Computed values

1. AlBPSb (space group P3m1), at 3 GPa: r2SCAN meta-GGA hole mass (harmonic mean over directions) 0.280 m_e
2. zinc-blende silver bromide: DFT (PBEsol) (remark: without LO-TO splitting) highest zone-center phonon 116 cm-1 [experiment: AgBr (Fm-3m): highest zone-centre phonon 85 cm⁻¹ (25 K, far-infrared reflection)]
3. B3Sb2As (space group Imm2): DFT (PBEsol) volume 16.4 Å³/atom
4. B2 YZn: DFT (PBE) (remark: doubtful) density of states within about 0.4 eV of the Fermi level 0.918 states/eV per atom
5. fluorite cadmium fluoride (space group No. 225), cell parameters taken from HgF2: HSEsol calculated band gap 4.71 eV [experiment: unstrained CdF2 (Fm-3m): band gap 7.8 eV (an indirect gap, at an unstated temperature)]
6. Ta2WN3 (space group P-62m): DFT (PBEsol) resistivity times mean free path, ρλ (in the basal plane) 14.90 10⁻¹⁶ Ω m², resistivity times mean free path, ρλ (along c) 8.362 10⁻¹⁶ Ω m², Poisson's ratio (Hill average) 0.314, longitudinal speed of sound in a polycrystal 5.997 km/s, transverse speed of sound in a polycrystal 3.122 km/s, elastic Debye temperature 466.8 K
7. zinc-blende cadmium sulfide: HSE06 hybrid DFT calculated smallest direct gap 1.860 eV [experiment: band gap 2.4 eV (zincblende, 300 K, direct)]
8. MgAgAs-type TiPtGe, under an applied pressure of 3 GPa: HSE06 hybrid DFT calculated smallest direct gap 2.677 eV
9. rock-salt magnesium telluride: PET-OMAD-S (machine-learned potential) (remark: without LO-TO splitting) highest zone-center phonon 154 cm-1 [experiment: MgTe (phase not stated): zone-centre TO phonon 235 cm⁻¹ (300 K, Raman spectroscopy)]
10. rock-salt hafnium carbide (space group No. 225), ε_biax = -1% in the (001) plane: r2SCAN meta-GGA resistivity from phonons at 300 K (in the basal plane) 12.17 μΩ cm, resistivity from phonons at 300 K (along c) 13.16 μΩ cm, electron-phonon coupling constant λ 0.184, electrons' mean free path at 300 K 26.11 nm [experiment: unstrained HfC (Fm-3m): resistivity 40 μΩ cm (ceramic); unstrained HfC (rock salt, Fm-3m): resistivity 45 μΩ cm]
11. Cl1 F3 Sr2 (space group No. 224): vdW-DF-C09 formation energy -3.67 eV/atom
12. CuAu-type In0.5Ga0.5P: DFT (PBEsol) hole mass (harmonic mean over directions) 0.160 m_e, shear modulus (Hill average) 40.48 GPa, Young's modulus (Hill average) 102.9 GPa, highest zone-centre vibration of the computed cell 340.4 cm⁻¹, energy of mixing from InP and GaP in the F-43m structure 24.39 meV/atom, Poisson's ratio (Hill average) 0.271
13. KYS2 (space group R-3m), +1.5% biaxial strain in the (0001) plane: PW91 calculated smallest direct gap 3.033 eV
14. ScAl3N4 (space group Pm-3m): PET-OMAD-S (machine-learned potential) shear modulus (Hill average) 196.5 GPa, Young's modulus (Hill average) 466.6 GPa, highest zone-centre vibration of the computed cell 715.0 cm⁻¹, energy of mixing from ScN and AlN in the Fm-3m structure 158.0 meV/atom, Poisson's ratio (Hill average) 0.187, longitudinal speed of sound in a polycrystal 11.14 km/s
15. beryllium telluride (space group No. 216): DFT-LDA volume 21.5 Å³/atom
16. Heusler LiNi2Sn: PET-OMat-S (machine-learned potential) volume 13.4 Å³/atom [experiment: volume 13.25 Å³/atom (diffraction)]